First-principles data

1. barium titanate (BaTiO3) [Pm-3m], on the lattice of BaTaO3: BLYP G_Hill 77.15 GPa, Young's modulus (Voigt–Reuss–Hill average) 186.5 GPa, C11 177.7 GPa, C12 71.31 GPa, C44 98.96 GPa [measured: unstrained BaTiO3 (P4mm): shear modulus 38 GPa (ceramic, 298 K, about 99% dense, ultrasonic); unstrained BaTiO3 (cubic, Pm-3m): Young's modulus 120 GPa (ceramic, above Tc), C11 214 GPa, C12 140 GPa, C44 119 GPa]
2. Al2SeS, free-standing 2D crystal: HSEsol calculated Eg 2.76 eV
3. AlB3As4 [Imm2]: LAK (remark: doubtful: it includes the strain energy of another functional's geometry) formation energy 0.21 eV per atom
4. CsLaP2O7 [P4/mmm]: r2SCAN meta-GGA ρ 5.440 g/cm^3, mean distance to the closest neighbouring atom 1.896 angstrom, cell length a 3.389 angstrom, unit-cell edge length c 11.84 angstrom, mean distance between the phosphorus site and the 5 closest atoms 1.715 angstrom
5. SiZrO4 [I-4m2]: GGA-PBE frequency of the lowest Γ-point optical mode (negative values denote imaginary frequencies) 103.7 cm-1
6. ZrHfN2 [P4/mmm]: MS2 mean atomic volume 11.7 Å3/atom
7. ZrSi4GeN8 [I-4], +0.8% biaxial strain in the (001) plane: GFN1-xTB (tight binding) mean atomic volume 11.3 Å3/atom
8. Y2GeSnO7 [Cm], -2.25% biaxial strain in the (010) plane, other dimensions held: GGA-PBE me* 0.46 m0
9. wurtzite cadmium sulfide: GGA-PBEsol hole effective mass mh* harmonically averaged over directions 0.315 m0 [measured: hole mass 0.8 m_e (300 K)]
10. SnMgO2 [P4mm]: DFT-LDA mean atomic volume 16.7 Å3/atom
11. Ti4Mo4C5 [Cm]: PET-OMAD-S (machine-learned potential) compression modulus 216 GPa
12. GeNBr, sheet: GGA-PBEsol CBM depth below vacuum 5.06 eV
13. ilmenite-type zinc metatitanate, +0.8% uniaxial strain along [11-20]: PET-MAD-S 1.6 (machine-learned potential) mean atomic volume 10.3 Å3/atom
14. Ge5Si6C5 [Cm]: DFT-LDA min. C–1NN distance 1.857 angstrom, longest C bond length in the first coordination shell 2.048 angstrom
15. w-BN [P63mc], -2.4% biaxial strain in the (0001) plane: HSE06 hybrid DFT calculated minimum vertical band gap 9.694 eV [measured: BN (hexagonal (layered), P63/mmc): smallest direct gap 6.42 eV (film, 300 K, photocurrent excitation spectroscopy)]
16. GeSi2O6 [C2], +1% biaxial strain in the (001) plane: GGA-PBE strain energy per atom 0.436 meV atom⁻¹, ⟨σ∥⟩ (tension positive) 0.777 GPa